{"compound": "monoclinic Nb6C5", "space_group": "C2/m", "system": "+1.2% biaxial strain in the (001) plane", "method": "DFT (PBEsol)", "volume [Å³ per atom]": 12.1, "experiment": "unstrained Nb6C5 (C2/m): volume 12.00 Å³/atom (diffraction)"}
{"compound": "Bi6TeSe5", "space_group": "No. 156", "method": "PBE+D3(BJ)", "volume [Å³ per atom]": 29.8}
{"compound": "ZnSiN2", "space_group": "No. 160", "system": "+1.5% biaxial strain parallel to (10-10)", "method": "r2SCAN+rVV10", "volume [Å³ per atom]": 10.6}
{"compound": "Hf5ZrN6", "space_group": "C2/m", "system": "-3% biaxial strain in the (001) plane", "method": "PET-OMAD-S (machine-learned potential)", "volume [Å³ per atom]": 11.1}
{"compound": "ordered Ga0.75Al0.25As", "space_group": "No. 156", "system": "under uniaxial strain of +2.4% in the [0001] direction", "method": "DFT (r2SCAN)", "volume [Å³ per atom]": 23.2}
{"compound": "HfO2", "space_group": "No. 29", "system": "+0.75% biaxial strain parallel to (001)", "method": "PET-OMAD-S (machine-learned potential)", "volume [Å³ per atom]": 11.0, "experiment": "unstrained HfO2 (P21/c): volume 11.53 Å³/atom (diffraction)"}
{"compound": "Hf2N2O", "space_group": "No. 139", "method": "DFT (PBEsol)", "volume [Å³ per atom]": 17.0}
{"compound": "WGeO4", "space_group": "No. 216", "system": "P = 1.5 GPa", "method": "DFT (PBE)", "volume [Å³ per atom]": 31.3}